{"formula": "Cu3PO4", "sg": "No. 215", "xc": "DFT-PBEsol", "density of states within about 0.2 eV of the Fermi energy [states/eV per atom]": 0.256}
{"formula": "PtCuO3", "sg": "No. 148", "xc": "vdW-DF2", "remark": "doubtful: it includes the strain energy of another functional's geometry", "ΔHf [eV per atom]": -0.64}
{"formula": "AlNbTi2C2", "sg": "No. 156", "xc": "DFT-r2SCAN", "phonon-limited in-plane resistivity ρab at 300 K [uOhm cm]": 26.07, "c-axis electron-phonon resistivity at 300 K [uOhm cm]": 113.0, "EPC constant λ": 0.141, "electronic mean free path ℓ at 300 K [nm]": 11.55}
{"formula": "Co4AlIn2Ge", "sg": "Pmmm", "case": "+4.5% biaxial strain in the (001) plane", "xc": "DFT-r2SCAN", "magnetic moment [Bohr magnetons per atom]": 0.39}
{"formula": "AgYS2", "sg": "No. 10", "xc": "DFT-PBEsol", "B0 [GPa]": 62}
{"formula": "YSr2", "sg": "No. 166", "xc": "DFT-r2SCAN", "theoretical Eg [eV]": 0.00}
{"formula": "Au8TiZr", "sg": "No. 83", "xc": "N12", "ΔHf [eV per atom]": -0.32}
{"formula": "rock salt CsBr", "sg": "No. 225", "observed": "CsBr (cubic, Pm-3m): bulk modulus 16 GPa (293 K, polycrystal average from single-crystal data)", "xc": "PET-OMAD-S (machine-learned potential)", "B0 [GPa]": 12}
{"formula": "AlNbO4", "sg": "Cmmm", "xc": "SCAN", "volume [Å3/atom]": 10.2}
{"formula": "hexagonal Al4SiC4", "xc": "DFT-PBEsol", "static relative permittivity": 15.8}
{"formula": "TiZrN2", "sg": "No. 51", "xc": "r2SCAN+D3(BJ)", "density of states within about 0.2 eV of the Fermi energy [states/eV per atom]": 0.329}
{"formula": "GaMn2Cr", "sg": "No. 225", "case": "+1.2% biaxial strain in the (001) plane", "xc": "PET-OMat-S (machine-learned potential)", "wavenumber of the lowest-lying optical phonon at the Brillouin zone centre (negative if imaginary) [cm^-1]": 149.9}
{"formula": "Sr2PtAl", "sg": "R3m", "case": "+1% uniaxial strain along [11-20]", "xc": "rev-vdW-DF2", "density of states within about 0.2 eV of the Fermi energy [states/eV per atom]": 0.812, "⟨vF⟩ [10⁵ m/s]": 4.126}
{"formula": "cubic CdO2", "sg": "Pa-3", "xc": "PET-OMAD-S (machine-learned potential)", "volume [Å3/atom]": 12.5}
{"formula": "A15 PdV3", "xc": "PET-OMAD-S (machine-learned potential)", "remark": "without LO-TO splitting", "ω_max(Γ) [cm^-1]": 278}
{"formula": "Al3GdLa2Te6", "sg": "No. 1", "xc": "PBEsol+U", "max. atomic spin moment ms [Bohr magnetons]": 6.914}
{"formula": "GaInP2", "sg": "No. 160", "observed": "GaInP2 (alloy, F-43m): highest zone-centre phonon 372 cm⁻¹ (infrared transmission)", "xc": "DFT-PBEsol", "remark": "without LO-TO splitting", "ω_max(Γ) [cm^-1]": 365}
{"formula": "Zn2STe", "sg": "No. 115", "case": "-0.8% uniaxial strain along [001]", "xc": "DFT (LDA)", "total energy per atom referenced to zero strain [meV atom⁻¹]": 0.233, "stress along the uniaxial loading direction (positive for tension) [GPa]": -0.401}
{"formula": "ZrInNaF6", "sg": "No. 149", "xc": "PET-MAD-S 1.6 (machine-learned potential)", "remark": "without LO-TO splitting", "ω_max(Γ) [cm^-1]": 567}
{"formula": "Zn2Cd2S3Se", "sg": "No. 35", "xc": "DFT-HSE06", "theoretical minimum direct band gap [eV]": 2.275}
{"formula": "AgCeGe", "sg": "No. 186", "xc": "DFT-PBEsol", "wavenumber of the lowest-lying optical phonon at the Brillouin zone centre (negative if imaginary) [cm^-1]": 64.71}
{"formula": "NaK2RbBr4", "sg": "No. 10", "xc": "HSE03", "theoretical Eg [eV]": 5.10}
{"formula": "W8TaZr", "sg": "No. 2", "xc": "PET-MAD-S 1.6 (machine-learned potential)", "remark": "without LO-TO splitting", "ω_max(Γ) [cm^-1]": 253}
{"formula": "BiScSr2O6", "sg": "No. 87", "xc": "DFT-HSE06", "theoretical Eg [eV]": 3.67}
{"formula": "AuKGe2", "sg": "No. 123", "xc": "DFT-HSE06", "crystal density [g/cc]": 3.501, "⟨dNN⟩ [Å]": 2.610, "unit-cell edge length a [Å]": 5.115, "unit-cell edge length c [Å]": 6.914, "average distance from the Ge site to its first coordination shell [Å]": 2.140}
{"formula": "CsIO3", "sg": "No. 160", "xc": "DFT-PBEsol", "wavenumber of the lowest-lying optical phonon at the Brillouin zone centre (negative if imaginary) [cm^-1]": 78.54, "ε∞ (isotropic average)": 3.699, "polarization-averaged long-wavelength refractive index": 1.923, "refractive index difference ne − no": -0.133}
{"formula": "ZnPb3Se4", "sg": "No. 121", "xc": "r2SCAN+rVV10+SOC", "hole effective mass (harmonic mean over directions) [m_0]": 0.496}
{"formula": "TiHf2N2", "sg": "No. 166", "case": "on the lattice of Hf2ZrN2", "xc": "DFT-HSE06", "theoretical Eg [eV]": 0.00}
{"formula": "InP", "sg": "No. 87", "case": "at 1 GPa", "xc": "SOGGA", "density of states within about 0.2 eV of the Fermi energy [states/eV per atom]": 0.375}
{"formula": "Na8Se3O", "sg": "Pm-3m", "xc": "mBJ", "average electron effective mass [m_0]": 0.42}
{"formula": "AlNaCs2Br5F", "sg": "No. 107", "xc": "DFT-HSE06", "remark": "doubtful: it includes the strain energy of another functional's geometry", "ΔH_mix relative to Cs2NaAlF6 (Fm-3m) and Cs2NaAlBr6 (Fm-3m) [meV atom⁻¹]": 5.755}
{"formula": "Ga2Au2ErSr", "sg": "No. 164", "xc": "DFT-r2SCAN", "ΔHf [eV per atom]": -0.84}